- Y2Ni2Cu intermetallic in Immm, no. 71, (001)-oriented surface, spin-unpolarized: DFT (PBEsol) WF 2.77 eV
- lithium rhenium nitride Li5ReN4 in Pmmn, no. 59: r2SCAN meta-GGA mean atomic volume 10.8 Å³/atom
- K2BrCl in R-3m: HSE06 hybrid DFT calculated electronic band gap 5.77 eV
- monoclinic lithium zirconium oxide in C2/c, no. 15: r²SCAN0 mean atomic volume 10.0 Å³/atom
- TaNb2W2 in Cmcm, dilute Y solute: r2SCAN meta-GGA solution energy of Y 2.18 eV, dissolution energy of yttrium at saturation 2.18 eV, volume change per Y solute atom 8.9 Å3
- Cu4Ag intermetallic in P4/nmm, no. 129: r2SCAN meta-GGA shear elastic modulus 32 GPa, modulus of elasticity in tension 90 GPa
- praseodymium indium telluride Pr2InTe in R-3m, no. 166: r²SCAN+rVV10 (remark: 4f levels left out) calculated electronic band gap 0.00 eV
- lanthanum iridium germanide LaIr3Ge2 in P6/mmm, no. 191, (20-21)-oriented surface: r²SCAN+rVV10 WF 4.15 eV
- ZnIn16Ge7Te32 in I-4, (123) surface: r2SCAN meta-GGA (remark: perhaps lowered by a distortion) E_surf 0.24 J/m2
- cesium copper vanadium selenide CsCu2VSe4 in Ama2, no. 40: r2SCAN meta-GGA calculated electronic band gap 1.08 eV
- CoCu3Ga6 intermetallic in P3m1, no. 156: revTPSS E_form -0.19 eV/atom
- olivine-type Mg2GeSe4: r²SCAN+rVV10 mean atomic volume 23.7 Å³/atom
- MoBe12 in I4/mmm, (101) surface: r2SCAN meta-GGA E_surf 2.36 J/m2
- lithium cadmium tungsten oxide Li2Cd2W2O9 in P-3c1, no. 165: HSEsol E_form -1.95 eV/atom
- Pd4PbGeAs2 in Imm2, no. 44: r²SCAN+rVV10 surface energy of the most stable facet and termination 0.96 J/m2, WF of the most easily formed facet in its most stable termination 4.22 eV
- B3 zinc monoxide: r2SCAN meta-GGA mean atomic volume 11.8 Å³/atom; vs expt.: ZnO (P63mc): volume = 11.80 Å³/atom (diffraction)
- gadolinium vanadium oxide GdV3O9 in P21/m, no. 11: r²SCAN+rVV10 maximum atomic magnetic moment μ_max 6.86 Bohr magnetons, μ_0M_s 0.00 T, energy of the lowest non-ferromagnetic order relative to the ferromagnetic state -1 meV per magnetic atom
- Tm2Hg intermetallic in Pnma, no. 62: r2SCAN meta-GGA E_form -0.48 eV/atom
- AcPt2In in P63/mmc: r2SCAN meta-GGA mean atomic volume 23.8 Å³/atom
- cadmium tungsten nitride CdWN2 in P63mc, no. 186: HSE06 hybrid DFT calculated electronic band gap 0.00 eV
- K2MgSiO4 in Pca21, no. 29: HSE06 hybrid DFT mean atomic volume 14.7 Å³/atom
- lanthanum magnesium antimonide La2Mg2Sb3 in C2/m, no. 12: r²SCAN+rVV10 elongation of the equilibrium crystal habit 1.13, flatness of the crystal's equilibrium form 1.006, area fraction of the dominant facet family in the Wulff shape 20 %, surface energy weighted by Wulff facet area fractions 0.72 J/m2, energy of formation for a particle 5 nanometres in size -0.824 eV/atom, particle sphericity from the Wulff construction 0.93
- tricadmium tellurate (Cd3TeO6) in R-3, no. 148: HSE06 hybrid DFT mean atomic volume 13.6 Å³/atom
- Cu2ZrSn intermetallic in P63/mmc, no. 194: DFT (PBEsol) net magnetization 0.00 μ_B/atom